crystal	space group	case	functional	remark	theoretical energy gap [eV]	observed
C10H6N4O4	Fmmm	under an applied pressure of 1.5 GPa	HSE03	-	2.59	-
SnNi3S4	P-43m	-	PBEsol	-	0.00	-
Ti2Ru7	Fmmm	-	PBEsol	-	0.00	-
CrCd3Te4	P-43m	in the unit cell of CrCu3Te4	MGGAC	-	0.00	-
bcc Nb	-	biaxially strained by -1.6% in the (110) plane	PBEsol+DMFT	-	0.00	unstrained Nb (Im-3m): band gap 0 eV (a metal, no gap)
Hg2GeTe4	I-4	-	Hartree-Fock	-	6.02	band gap 0.4 eV (polycrystal, Goldsmid-Sharp estimate from the measured Seebeck maximum)
HfN	P-62m	+3% biaxial strain in the (0001) plane	AM05	-	0.00	unstrained HfN (Fm-3m): band gap 0 eV (a metal, no gap)
Nb2PdTe4	C2/m	-	HSE06	-	0.00	-
In6AlGaP8	Amm2	-	PBEsol	-	0.93	-
Pb2MgSe3	Immm	+2% biaxial strain in the (001) plane	HSE06	-	1.23	-
titanite-type CaSi2O5	-	-	r²SCAN	-	5.80	-
YFeIrSi2	I-4m2	biaxially strained by +1% in the (001) plane	PBEsol	-	0.00	-
Zn7CuO8	P4/mmm	-	PBEsol+DMFT	-	2.52	-
La3Pd4Hg4	Immm	-	r2SCAN+D3(BJ)-ATM+SOC	-	0.00	-
Nb4Ru2Mo3	P-3m1	-	HSE06	-	0.00	-
ScHfAs	P4/nmm	-	HSE06	-	0.00	-
K4WO5	I4	biaxially strained by +2% in the (110) plane	PBEsol+D3(BJ)-ATM	-	3.52	-
CsRbBi2O5	P1	-	MS-PBEl	-	1.45	-
RbTlP	C2/m	-	LDA	-	0.00	-
GaAlSb2	P3m1	-	HISS	-	1.16	-
Ga4SbAs3	P63mc	-	B3PW91	-	1.20	GaAs0.75Sb0.25 (alloy, F-43m): band gap 1.08 eV (film, 300 K, photoemission)
Zn6Hg2S6TeSe	Imm2	biaxially strained by -0.8% in the (001) plane	HSE06	-	1.61	-
HfVSe2Te2	Cm	-	HISS	-	0.00	-
CoNi3Si4	R3	-	HSE06	-	0.00	-
monoclinic Ga2Se3	-	-	HSE06	-	2.12	band gap 2.04 eV (β, 77 K, indirect, electroabsorption)
Pb2SeS	P4/mmm	-	OFR2	-	0.31	PbS0.5Se0.5 (alloy, Fm-3m): band gap 0.33 eV (300 K)
Rb2SrZn2S4	C2/m	-	MVS	-	3.26	-
Ni8AgAu3	P-6m2	in the unit cell of Ni8AgIn3	PBEsol	-	0.00	-
TiVN2	C2/m	uniaxial ε_[001] = +1.5%, ε_⊥ = 0	LAK	-	0.00	-
La4Zn4SiGe3	C2	-	HSE06	-	0.00	-
Ag2MnTeO6	R3	-	r²SCAN	doubtful: two programs disagree under PBEsol	1.25	-
ZrPt3Se5Te3	P3m1	[11-20], [1-100] shear strain component = +0.75%	HSE06	-	0.00	-